Calculated properties

- rutile GeO2 (P42/mnm), (101) surface, 9.7 Å film: LDA IP 7.49 eV
- Na2Bi2S3Te (Cm), (010) surface, 10.4 Å film: RPBE IP 4.63 eV
- MgTaNbO6 (P-421m), (101) facet, 8.4-Å-thick slab: r2SCAN IP 8.10 eV
- Al2NP (R3m), (11-20) facet, 5.2-Å-thick slab: r2SCAN IP 5.40 eV
- Pb2SeTe (P4mm), (110) surface, 12.7 Å film: HSE06@PBE IP 4.78 eV
- r-BN (R3m), atomically thin sheet, 2 monolayers: LDA (remark: doubtful) IP 6.27 eV
- epsilon-GaSe, atomically thin sheet, 1 layer thick: MS2 IP 6.08 eV; vs experiment: GaSe (P-6m2): ionisation energy = 5.4 eV (ultraviolet photoemission in ultrahigh vacuum)
- WTe2 (R3m), sheet, 3 layers: LDA (remark: doubtful) IP 4.81 eV
- chalcopyrite CuAlTe2, (110) facet, 6.4-Å-thick slab: PBEsol IP 5.11 eV
- Y2GaInN4 (R-3m), (11-20) facet, 8.4-Å-thick slab: PBEsol IP 3.84 eV
- HfSnS3Se (Cm), sheet, 2 layers: PBE+D3(BJ) (remark: doubtful) IP 6.40 eV
- ordered Ga0.5Al0.5Sb (R3m), (11-20) facet, 8.7-Å-thick slab: revPBE+D3(BJ) IP 4.47 eV
- HfZrSe2S2, atomically thin sheet: PBEsol IP 5.73 eV
- SnGeBi4Te8 (Cm), atomically thin sheet, 1 layer thick: PBE0@PBE (remark: doubtful) IP 5.55 eV
- thortveitite-type In2Si2O7, (110) facet, 10.3-Å-thick slab: HSE06@PBE IP 8.67 eV
- Cd2ZnTe3 (P3m1), (11-20) facet, 9.2-Å-thick slab: HSE06@PBE IP 5.76 eV
- BiSbBr6 (R3), sheet, 2 layers: PBE+D3(BJ) IP 6.71 eV
- BiSbSe2Te (R3m), atomically thin sheet, 1 layer thick: r2SCAN+rVV10 IP 5.83 eV
- Cd2Hg2SeTe3 (R3m), (11-20) facet, 9.3-Å-thick slab: r2SCAN IP 5.42 eV
- Al3As2Sb (P3m1), (11-20) surface, 6.2 Å film: vdW-DF2 IP 5.15 eV
- RbBH4, thin (001)-oriented layer, ca. 10 Å thick, in the ordered crystal's own setting, outermost H sites occupied by F: PBE IP 6.35 eV
- SnZnSe2 (R3m), atomically thin sheet, 2 monolayers: PBE0@PBE (remark: doubtful) IP 5.51 eV
- 3C-SiC, (110) facet, 7.7-Å-thick slab passivated with hydrogen: PBE+D3(BJ) IP 5.12 eV
- ZrO2 (P42/nmc), (100) facet, 7.2-Å-thick slab: PBE IP 5.99 eV
- Sb2S3 (C2/m), atomically thin sheet, 1 layer thick: LDA IP 6.29 eV
- zinc-blende GaP, (110) facet, 5.8-Å-thick slab: LDA IP 5.51 eV; vs experiment: ionisation energy = 5.98 eV (single crystal, (110) face, 1x1 surface)
- Ga6Te2SSe3, atomically thin sheet: PBEsol+SOC (remark: doubtful) IP 5.49 eV
- delafossite CuInO2 (R-3m), (11-20) surface, 10.1 Å film: HSE06 IP 5.26 eV
- BiSbSeTe2 (R3m), atomically thin sheet, 1 layer thick: r2SCAN+D3(BJ) (remark: doubtful) IP 5.13 eV
- Sb2OS2 (P4/nmm), atomically thin sheet, 2 monolayers: LDA IP 4.73 eV
- In2Te5 (Cmc21), atomically thin sheet, 1 layer thick: r2SCAN+D3(BJ) IP 5.21 eV
- rock-salt YN, (001) facet, 9.7-Å-thick slab: HSE06@PBE IP 3.90 eV